Computed values

| Formula | Space group | System | measured | Functional | Remark | Result |
|---|---|---|---|---|---|---|
| BaMg2Ga6 | Immm | (100) surface, 8.6 Å film | - | AM05 | doubtful: it includes the strain energy of another functional's geometry | surface energy γ 0.82 J/m^2 |
| rhombohedral Mg₁₂PSe₁₁ | No. 160 | - | - | HLE17 | - | maximum site-projected spin moment 0.363 Bohr magnetons |
| A15 Ta₃Sn | - | - | volume 18.36 Å³/atom (diffraction) | DFT (PBEsol) | - | volume 18.2 Å^3/atom |
| orthorhombic Cr₂NiB₂ | No. 71 | - | - | r2SCAN meta-GGA | - | a 3.027 angstrom; b 4.349 angstrom; unit-cell edge length c 6.584 angstrom; crystallographic density D_x 7.061 g cm⁻³; average distance from each atom to its closest neighbor 1.964 angstrom; shortest interatomic distance d_min 1.733 angstrom |
| cubic BeHg₃S₄ | No. 215 | - | - | r2SCAN meta-GGA | - | median optical transition energy E_med 4.689 eV |
| orthorhombic Mn₅Al | No. 65 | point defect v_Mn[0] (site 1 of 3), periodic cell with 36 atoms | - | DFT (PBEsol) | - | N(E) within ~0.4 eV of E_F 1.117 states/eV per atom; near-E_F spin polarization 34.75 %; M_tot per cell 15.22 Bohr magnetons; maximum site-projected spin moment 2.473 Bohr magnetons |
| monoclinic Rb₂Se₅ | No. 12 | (010) face, 8.5 Å thick layer | - | MGGAC | - | E_vac − E_VBM 4.51 eV |
| monoclinic Na₂Li₂IrO₄ | No. 12 | (001) face, 12.0 Å thick layer | - | DFT (PBEsol) | - | E_vac − E_VBM 2.59 eV |
| HfTaSe2Te2 | Cm | sheet, 3 layers | - | rVV10 | - | energy of cleavage 0.47 J/m^2 |
| TaSe₂ | - | isolated sheet | - | HSEsol | - | computed highest occupied to lowest unoccupied eigenvalue gap 0.000 eV |
| In3Sn5 | Pmmm | neutral Sn interstitial, 32-atom cell | - | HSE12 | - | N(E) within ~0.4 eV of E_F 0.433 states/eV per atom |
| monoclinic CaAs₂ | No. 11 | (010) face, 3.8 Å thick layer | - | HLE17 | - | computed band-gap energy 0.00 eV |
| orthorhombic ZrTi₂N | No. 65 | point defect Zrᵢ[0], 36-atom cell, μ_i = μ_i(pure element) | - | DFT (PBEsol) | - | formation enthalpy 5.56 eV |
| Pb6Se3STe2 | C2 | - | - | r2SCAN meta-GGA | - | enthalpy of mixing ΔH_mix from the Immm end members Pb₃S₂Te and Pb₃Se₂Te 1.220 meV atom⁻¹ |
| tetragonal Pb₃SnSe₃Te | No. 99 | - | - | HISS | - | computed direct band gap 0.206 eV |
| lithium azide (LiN3) | C2/m | (010) surface, 8.2 Å film | - | TASK | - | E_vac − E_VBM 6.08 eV |
| Sc3SeS2 | Immm | - | - | optPBE-vdW | - | N(E) within ~0.4 eV of E_F 0.585 states/eV per atom |
| tetragonal BaMgAu₂Ga | No. 119 | - | - | r²SCAN+SOC | doubtful: it includes the strain energy of another functional's geometry | enthalpy of formation -0.66 eV atom⁻¹ |
| Ga5P2As2Sb | C2 | In substituting for Ga (next to 2 As and 2 P), 1 in 15 | - | DFT-LDA | - | computed widest gap in the density of states around E_F 0.569 eV; computed highest occupied to lowest unoccupied eigenvalue gap 0.569 eV |
| hexagonal Mg₃Y₃IrZn₂ | No. 189 | - | - | HSE06 hybrid DFT | - | computed band-gap energy 0.00 eV |
| tetragonal InAl₆P₇ | No. 119 | point defect Inᵢ[0], periodic cell with 28 atoms | - | DFT-LDA | - | computed highest occupied to lowest unoccupied eigenvalue gap 0.000 eV |
| Ba2Zr3O8 | C2/m | - | - | rigid-ion Morse (force field) | - | minimum optical phonon frequency ω_min at the Γ point (imaginary modes negative) 83.21 cm^-1 |
| orthorhombic Cr₃PtAu₄ | No. 65 | - | - | DFT (PBEsol) | not the ground state; doubtful: it relaxed to a cell whose proportions differ from the given one's by over 8% | net magnetization 1.49 μB/atom |
| β-Ti₃Au | No. 223 | point defect Si_Au, 1-in-8 replacement | - | r2SCAN meta-GGA | - | energy of substitution -0.38 eV |